Calculated properties

Formula  Space group  System  experiment  Functional  Remark  Result
Hf₂SnSe₆  P3̄m1, No. 164  +1.5% (0001) biaxial strain  -  r²SCAN+D3(BJ)  -  calculated band gap 0.7 eV
CaPtN  P4₂/mmc, No. 131  -  -  PET-MAD-S 1.6 (machine-learned potential)  without LO-TO splitting  highest Γ-point phonon frequency 863 cm-1
NbVF₆  I4/mmm, No. 139  +3% (001) biaxial strain  -  r²SCAN  -  highest zone-center phonon frequency of the computed cell 571.3 cm-1; largest local magnetic moment (spin contribution) 2.301 Bohr magnetons; total energy per atom referenced to zero strain 21.05 meV atom⁻¹; mean in-plane stress σ∥ (positive = tensile) 6.324 GPa
GdGaO₃  R3̄c, No. 167  at the lattice parameters of GdAlO₃  -  MACE-MPA-0 (machine-learned potential)  without LO-TO splitting  highest Γ-point phonon frequency 796 cm-1
Fe₄ZrSi₃  P4/mmm, No. 123  -  -  HSE06  -  formation energy 0.0 eV atom⁻¹
Li₂BaSiO₄  I4̄2m, No. 121  -  -  rigid-ion Morse (force field)  without LO-TO splitting  highest Γ-point phonon frequency 842 cm-1
NbPt3  Pm-3m  -0.5% biaxial strain in the (001) plane  unstrained NbPt3 (P21/m): volume 15.35 Å³/atom (diffraction)  r²SCAN+SOC  -  volume 16 A^3/atom
InGaBi2O8  P-1  -  -  r²SCAN  -  volume 13 A^3/atom
TiCoGe  P6̄2m, No. 189  +3.6% (0001) biaxial strain  unstrained TiCoGe (Fe2P type, hexagonal, P-62m): a = 6.222, c = 3.727 Å (X-ray diffraction)  PBEsol  -  cell parameter a 6.305 angstrom; lattice parameter c 3.555 angstrom; mass density 7.302 g cm⁻³; average nearest-neighbor distance 2.453 angstrom; smallest first-neighbour distance of titanium 2.595 angstrom; d_max from Ti to its first coordination shell 3.275 angstrom
Zr₃NiIn₂  P3̄m1, No. 164  -  -  LDA  -  electronic density of states near the Fermi level (within about 0.2 eV) 1.058 states/eV per atom; largest local magnetic moment (spin contribution) 0.000 Bohr magnetons
In₃GaTeS₃  Pm, No. 6  +1.5% (001) biaxial strain  -  PBEsol  without LO-TO splitting  highest Γ-point phonon frequency 325 cm-1
MgZn₅Se₄Te₂  P3m1, No. 156  -  -  mTASK  -  effective mass of electrons 0.21 m₀
Cd₆Se₃Te₂S  P31m, No. 157  -  -  rSCAN  doubtful: it includes the strain energy of another functional's geometry  formation energy -0.7 eV atom⁻¹
CaP  P6̄m2, No. 187  -  -  HSE06  -  calculated band gap 1.0 eV
BaCdPt₂Ga  I4̄m2, No. 119  -  -  AM05  -  electronic density of states near the Fermi level (within about 0.2 eV) 0.478 states/eV per atom
Y₄Bi₃Sb  Cmmm, No. 65  -  -  PET-OMat-S (machine-learned potential)  -  incompressibility 52 GPa
NaLiTeO₄  I4̄, No. 82  uniaxial [110] strain of +1.6%  -  evGW0@r²SCAN  -  calculated min. direct gap 7.054 eV
MgLuCu₂  Fm3̄m, No. 225  -  -  r²SCAN  -  elastic modulus C44 32.12 GPa; ν_VRH 0.339; longitudinal sound speed in the polycrystalline material 3.926 km s⁻¹; aggregate shear-wave velocity VS 1.938 km s⁻¹; Debye temperature derived from elastic moduli 250.9 K
Zn2Sn  Fm-3m  -  -  PET-MAD-S 1.6 (machine-learned potential)  -  lowest zone-center optical phonon frequency (negative if imaginary) 112.8 cm-1
Pb₂SnS₃  Pmmn, No. 59  -  -  PBEsol  -  formation energy -0.5 eV atom⁻¹
Ba₂SrCaS₄  Cmmm, No. 65  -  -  RS-DDH  -  calculated band gap 3.8 eV
Ta₂S₅  Cmmm, No. 65  -  -  HSE06  -  formation energy -0.7 eV atom⁻¹
GaAl₅N₆  P31m, No. 157  -  -  r²SCAN  -  hole conductivity effective mass (directional harmonic mean) 0.708 m₀; G_VRH 130.1 GPa; VRH-averaged elastic modulus E 323.5 GPa; elastic modulus C11 401.9 GPa; elastic modulus C12 137.8 GPa
Co2Ir  P-6m2  -  -  PBEsol  not the ground state  aggregate shear-wave velocity VS 3.101 km s⁻¹; Debye temperature derived from elastic moduli 450.4 K
Cu₂SiTe₂S  Cm, No. 8  -  -  HISS+SOC  -  volume 23 A^3/atom
Mg₂SiTe₄  I4̄2m, No. 121  -  -  r²SCAN  -  lowest zone-center optical phonon frequency (negative if imaginary) 47.09 cm-1; mean κ_lat (T = 300 K) 3.101 W m⁻¹ K⁻¹; κ_lat ⊥ c at 300 K 2.692 W m⁻¹ K⁻¹; c-axis κ_lat at 300 K 3.919 W m⁻¹ K⁻¹; isotopically pure lattice thermal conductivity κ_pure at 300 K, averaged over x, y and z 3.159 W m⁻¹ K⁻¹
Cu₂ZnSnSe₃S  Cm, No. 8  at the lattice parameters of Cu₂CdSnSe₃S  Cu2ZnSn(S0.25Se0.75)4 (alloy, kesterite, I-4): optical gap 1.1 eV (film, solar cell absorber, S/(S+Se) ratio by EDS, external quantum efficiency)  HSE06  -  calculated band gap 0.7 eV
BaYF₅  P4/mmm, No. 123  (001) in-plane biaxial strain of -2.25%, no out-of-plane cell relaxation  -  r²SCAN+D3(BJ)  -  total energy per atom referenced to zero strain 12.17 meV atom⁻¹; mean in-plane stress σ∥ (positive = tensile) -6.539 GPa
NbC  Amm2, No. 38  -  -  MACE-MPA-0 (machine-learned potential)  -  highest zone-center phonon frequency of the computed cell 454.4 cm-1
Pb₂SnSSe₂  Imm2, No. 44  -  -  HSE06  -  calculated band gap 0.4 eV
CaTlO₆I  P312, No. 149  -  -  r²SCAN  -  calculated band gap 2.2 eV
Pt5ZnSe  P4/mmm  -  -  PBEsol  -  formation energy -0.2 eV atom⁻¹